When BP (F-43m) is measured, the formation enthalpy is -0.5985 eV/atom (cubic, 298 K). revTPSS gives zinc-blende BP an enthalpy of formation of -0.39 eV/atom.
In the lab, InN (P63mc) shows a = 3.545, c = 5.703 Å (wurtzite). SCAN gives InN a lattice parameter along the a axis of 3.541 Å and a unit cell dimension c of 5.718 Å.
PBEsol gives AlI$_{3}$ in No. 14 a theoretical smallest direct gap of 3.06 eV.
Measurements on LaCoGe3 (I4mm) find a volume of 18.67 Å³/atom (diffraction). optB86b-vdW gives LaCoGe$_{3}$ in No. 107 a volume per atom of 18.5 Å³ per atom.
In experiments on TaC (Fm-3m), the volume is 11.04 Å³/atom (diffraction). PBE+D3 gives rock-salt TaC in Fm-3m a volume per atom of 11.0 Å³ per atom.
Measurements on BeCl2 (phase not stated) find a cohesive energy of 258.9 kcal/mol. r2SCAN predicts that alpha-BeCl$_{2}$ in No. 72 has a cohesion energy of 3.77 eV/atom.
In experiments on CuBr (F-43m), the bulk modulus is 36.6 GPa (powder, high-pressure neutron diffraction). revPBE gives gamma-CuBr in F-43m a K$_{0}$ of 36 GPa.
r2SCAN+D3 gives BaZnP$_{2}$O$_{7}$ in No. 2 a lattice parameter along the a axis of 5.296 Å, a b of 7.269 Å, a unit cell dimension c of 7.562 Å, an α of 102.48 deg, a ∠(a, c) of 92.27 deg and an interaxial angle gamma of 94.12 deg.
r2SCAN0 predicts that Ba$_{2}$Cu$_{3}$O$_{4}$Cl$_{2}$ in No. 139 has a theoretical smallest direct gap of 4.80 eV.
As measured, FeSO4·H2O (C2/c) has a bulk modulus of 45.2 GPa (high-pressure XRD). PBE+D3 predicts that szomolnokite (FeSO$_{4}$·H$_{2}$O) (remark: D3 may have made this false) has a K$_{0}$ of 51 GPa.
LDA predicts that CsCuS$_{6}$ in No. 2 has an enthalpy of formation of -0.39 eV/atom.
In experiments on RbTi2(PO4)3 (R-3c), the bulk modulus is 104 GPa (R-3c, single crystal, high-pressure single-crystal XRD). vdW-DF3-opt2, Reuss's bound, as under hydrostatic pressure gives RbTi2(PO4)3 in R-3c a K$_{0}$ of 114 GPa.
MS2 gives apatite Ca$_{5}$(PO$_{4}$)$_{3}$F a theoretical bandgap of 6.08 eV.
Experiment gives PdSe2 (Pbca) a highest zone-centre phonon of 271.5 cm⁻¹ (orthorhombic puckered pentagonal layered, 300 K, Raman). BLYP predicts that orthorhombic PdSe2 in Pbca (remark: it relaxed far from the starting structure; without LO-TO splitting) has a highest phonon wavenumber at q = 0 (without LO–TO splitting) of 239 cm-1.
Experimentally, LuPd (Pm-3m) has a volume of 20.04 Å³/atom (diffraction). rev-vdW-DF2 gives B2 LuPd a volume per atom of 19.9 Å³ per atom.
optB86b-vdW predicts that Mo3Sb7 in Im-3m has a magnetic moment per atom of 0.00 μB per atom.
In experiments on ScAlO3 (Pnma), the bulk modulus is 218 GPa (GdFeO3-type perovskite, isothermal, from high-pressure compression). B3LYP gives ScAlO$_{3}$ perovskite a K$_{0}$ of 217 GPa.
r2SCAN+rVV10 predicts that NaV$_{2}$O$_{4}$ in No. 15 has a magnetic moment per atom of 0.43 μB per atom.
rVV10 predicts that TiOCl in Pmmn has a magnetic moment per atom of 0.00 μB per atom.
r2SCAN predicts that ICl in No. 14 has a lattice parameter along the a axis of 12.532 Å, a b of 4.433 Å, a unit cell dimension c of 11.811 Å and a ∠(a, c) of 114.57 deg.
When Ca2ZnSi2O7 (P-421m) is measured, a = 7.829, c = 5.014 Å (hardystonite). r2SCAN+D3 predicts that Ca2ZnSi2O7 in P-421m has a lattice parameter along the a axis of 7.779 Å and a unit cell dimension c of 4.969 Å.
As measured, Ta3N5 (Cmcm) has a formation enthalpy of -849.8 kJ/mol, or -1.101 eV/atom (powder, high-temperature oxide melt drop solution calorimetry). BLYP gives anosovite-type Ta$_{3}$N$_{5}$ an enthalpy of formation of -1.09 eV/atom.
When LiB3O5 (Pna21) is measured, the formation enthalpy is -2335.9 kJ/mol (orthorhombic, 298 K). r2SCAN gives LBO (LiB$_{3}$O$_{5}$) an enthalpy of formation of -2.58 eV/atom.
When Ru (P63/mmc) is measured, the C33 is 626 GPa (single crystal, 295 K, picosecond acoustics), the C44 is 181 GPa (hexagonal, single crystal, 298 K) and the C66 is 187.4 GPa (hexagonal, single crystal, 298 K). r2SCAN0 predicts that hcp Ru in P63/mmc has an elastic modulus C$_{33}$ of 795 GPa, an elastic modulus C$_{44}$ of 240 GPa and an elastic modulus C$_{66}$ of 238 GPa.
LAK gives TbB$_{4}$ in No. 127 an elastic modulus C$_{33}$ of 458 GPa, an elastic modulus C$_{44}$ of 119 GPa and an elastic modulus C$_{66}$ of 146 GPa.
When NaIn(TeO3)2 (Pbca) is measured, a = 8.265, b = 13.568, c = 10.673 Å (298 K, diffraction, on the paper's own axes). rVV10 gives NaIn(TeO$_{3}$)$_{2}$ in No. 61 a lattice parameter along the a axis of 8.292 Å, a b of 13.848 Å and a unit cell dimension c of 10.812 Å.
Experiment gives Cr7C3 (phase not stated) a band gap of 0 eV (metallic, no gap). B3LYP gives orthorhombic Cr$_{7}$C$_{3}$ a theoretical bandgap of 0.47 eV.
CAM-B3LYP gives orthorhombic Ag$_{2}$CrO$_{4}$ (single point on the r2SCAN geometry) a theoretical smallest direct gap of 5.51 eV.
Experimentally, SrTiO3 (Pm-3m) has a shear modulus of 117 GPa (cubic perovskite), a Young's modulus of 285 GPa, a Poisson's ratio of 0.24, a C11 of 318.1 GPa (single crystal, 293 K, ultrasonic) and a C12 of 102 GPa (cubic, single crystal, 298 K). r2SCAN+D3 predicts that cubic SrTiO$_{3}$ in No. 221 has a G$_{iso}$ of 126 GPa, a polycrystalline Young's modulus E of 310 GPa, a Poisson's ratio of a randomly oriented polycrystal of 0.234, an elastic modulus C$_{11}$ of 364 GPa, an elastic modulus C$_{12}$ of 109 GPa and an elastic modulus C$_{13}$ of 109 GPa.
In the lab, Os2Si3 (Pbcn) shows a volume of 13.74 Å³/atom (diffraction). r2SCAN0 predicts that Os$_{2}$Si$_{3}$ in No. 60 has a volume per atom of 13.7 Å³ per atom.
r2SCAN+U gives spinel MnFe$_{2}$O$_{4}$ in No. 227 a G$_{iso}$ of 64.5 GPa, a polycrystalline Young's modulus E of 172 GPa, a Poisson's ratio of a randomly oriented polycrystal of 0.333, an elastic modulus C$_{11}$ of 229 GPa, an elastic modulus C$_{12}$ of 143 GPa and an elastic modulus C$_{13}$ of 143 GPa.
LDA predicts that CeRh$_{3}$ in No. 221 has a magnetic moment per atom of 0.00 μB per atom.